Crystal & Space group & System & Functional & Remark & Result & experimental value \\
\hline
AuHgSn8 & C222 & - & PET-MAD-S 1.6 (machine-learned potential) & - & formation enthalpy 0.13 eV atom⁻¹ & - \\
K₄TiCO₆ & C2 & - & CHGNet 0.3.0 (machine-learned potential) & doubtful & min. optical phonon freq. at Γ (imag. as negative) -124.3 cm-1 & - \\
HfTiSi₂ & Pmmm & - & SCAN & - & D(E) averaged from about 0.2 eV below to about 0.2 eV above E_F 0.463 states/eV per atom; average band velocity magnitude at E_F 4.657 10⁵ m/s & - \\
Fe₄Co & I4/mmm & - & MEAM (force field) & - & mean atomic volume 11.7 Å^3/atom & - \\
YInAl₂O₆ & P3̄m1 & on the lattice of ScInAl2O6 & PBEsol & - & min. optical phonon freq. at Γ (imag. as negative) 101.4 cm-1; average high-frequency dielectric constant 3.867; zero-frequency electronic refractive index (directional average) 1.966; n_e − n_o -0.053 & - \\
MgZn4O5 & R3m & - & PBEsol & - & formation enthalpy -1.70 eV atom⁻¹ & - \\
NaCa₂Ta₃O₁₀ & P4/mmm & - & PBE & - & mean atomic volume 14.5 Å^3/atom & - \\
InCu₂ & P6/mmm & - & PBEsol & - & mean atomic volume 14.6 Å^3/atom & - \\
GeSi7 & Pmm2 & +4.5% shear strain between [100] and [010] & GFN1-xTB (tight binding) & doubtful: the gap is so narrow that the bands may be inverted & electron effective mass 0.36 m_e & - \\
silicon dioxide & P6₂22 & -2% biaxial strain in the (11-20) plane & PET-MAD-S 1.6 (machine-learned potential) & - & mean atomic volume 13.4 Å^3/atom & unstrained SiO2 (P6222): volume = 13.23 Å³/atom (diffraction) \\
Cu₃Ga & Pm3̄m & - & r2SCAN & without LO-TO splitting & ω_max(Γ) 232 cm-1 & - \\
NbMoSe4 & - & sheet & optB88-vdW & - & D(E) averaged from about 0.2 eV below to about 0.2 eV above E_F 0.681 states/eV per atom & - \\